tetragonal Ra2TeF2 (I4/mmm, tetragonal) by r2SCAN + spin-orbit coupling -> SOC-corrected r2SCAN band gap 2.65 eV
KSc2InS4 (P-6m2) by r2SCAN + spin-orbit coupling -> SOC-corrected r2SCAN band gap 1.39 eV
tetragonal Li2SrSnSe4 (I-42m, tetragonal) by r2SCAN + spin-orbit coupling -> SOC-corrected r2SCAN band gap 2.07 eV
rhombohedral Cs3Tl3PbBr8 (R-3m, rhombohedral) by r2SCAN + spin-orbit coupling -> SOC-corrected r2SCAN band gap 3.16 eV
rhombohedral MgPdF6 (R-3, rhombohedral) by r2SCAN + spin-orbit coupling -> SOC-corrected r2SCAN band gap 2.45 eV
monoclinic Sr3In2(PO4)4 (P2_1/c, monoclinic) by r2SCAN + spin-orbit coupling -> SOC-corrected r2SCAN band gap 4.75 eV
orthorhombic WMoS4 (Amm2, orthorhombic) by r2SCAN + spin-orbit coupling -> SOC-corrected r2SCAN band gap 1.07 eV [expt.: WMoS4 (alloy, P63/mmc): band gap 1.4 eV (photoluminescence at ambient conditions)]
rhombohedral Na2Nb2MoS6 (R32, rhombohedral) by r2SCAN + spin-orbit coupling -> SOC-corrected r2SCAN band gap 1.15 eV
monoclinic CsZnInAs2 (C2/m, monoclinic) by r2SCAN + spin-orbit coupling -> SOC-corrected r2SCAN band gap 0.79 eV
trigonal Rb3Na2CeF9 (P-3m1, trigonal) by r2SCAN + spin-orbit coupling -> SOC-corrected r2SCAN band gap 1.24 eV
monoclinic CaSiO3 (C2/c, monoclinic) by r2SCAN + spin-orbit coupling -> SOC-corrected r2SCAN band gap 5.53 eV
triclinic Ti(IO3)4 (P-1, triclinic) by r2SCAN + spin-orbit coupling -> SOC-corrected r2SCAN band gap 2.78 eV
NaSbBr4 (C2) by r2SCAN + spin-orbit coupling -> SOC-corrected r2SCAN band gap 2.29 eV
orthorhombic Sr4AsNTe (Cmcm, orthorhombic) by r2SCAN + spin-orbit coupling -> SOC-corrected r2SCAN band gap 0.66 eV
monoclinic LaLu3S6 (P2_1/m, monoclinic) by r2SCAN + spin-orbit coupling -> SOC-corrected r2SCAN band gap 1.30 eV
BaPdTe (P-6m2) by r2SCAN + spin-orbit coupling -> SOC-corrected r2SCAN band gap 0.17 eV
monoclinic Ag2TiO3 (C2/c, monoclinic) by r2SCAN + spin-orbit coupling -> SOC-corrected r2SCAN band gap 1.63 eV
trigonal AgTaMoO6 (P-31c, trigonal) by r2SCAN + spin-orbit coupling -> SOC-corrected r2SCAN band gap 1.15 eV
rhombohedral Na2SnGeBr6 (R3, rhombohedral) by r2SCAN + spin-orbit coupling -> SOC-corrected r2SCAN band gap 2.60 eV
cubic Tl3SbSe3 (P2_13, cubic) by r2SCAN + spin-orbit coupling -> SOC-corrected r2SCAN band gap 1.14 eV
hexagonal Cd(OH)Br (P6_3mc, hexagonal) by r2SCAN + spin-orbit coupling -> SOC-corrected r2SCAN band gap 2.05 eV
CsRbHfCl6 (P-31c) by r2SCAN + spin-orbit coupling -> SOC-corrected r2SCAN band gap 4.65 eV
orthorhombic Cs2PdAs2 (Cmcm, orthorhombic) by r2SCAN + spin-orbit coupling -> SOC-corrected r2SCAN band gap 0.99 eV
monoclinic NaLiTl2I4 (P2/m, monoclinic) by r2SCAN + spin-orbit coupling -> SOC-corrected r2SCAN band gap 2.19 eV
CaMg5Se6 (C2/m) by r2SCAN + spin-orbit coupling -> SOC-corrected r2SCAN band gap 2.71 eV
monoclinic CsBaP3 (C2/m, monoclinic) by r2SCAN + spin-orbit coupling -> SOC-corrected r2SCAN band gap 0.92 eV
orthorhombic Be4H7Br (Pmn2_1, orthorhombic) by r2SCAN + spin-orbit coupling -> SOC-corrected r2SCAN band gap 5.72 eV
Na2CuAlP2 (Ibam) by r2SCAN + spin-orbit coupling -> SOC-corrected r2SCAN band gap 1.59 eV
Ba8Al10O5(BO3)12 (P-1) by r2SCAN + spin-orbit coupling -> SOC-corrected r2SCAN band gap 5.13 eV
C14H12CdN4OS2 (C2/c) by r2SCAN + spin-orbit coupling -> SOC-corrected r2SCAN band gap 3.31 eV
LaAg3F6 (P21/c) by r2SCAN + spin-orbit coupling -> SOC-corrected r2SCAN band gap 1.77 eV
triclinic C16H14N4O4 (P-1, triclinic) by r2SCAN + spin-orbit coupling -> SOC-corrected r2SCAN band gap 1.36 eV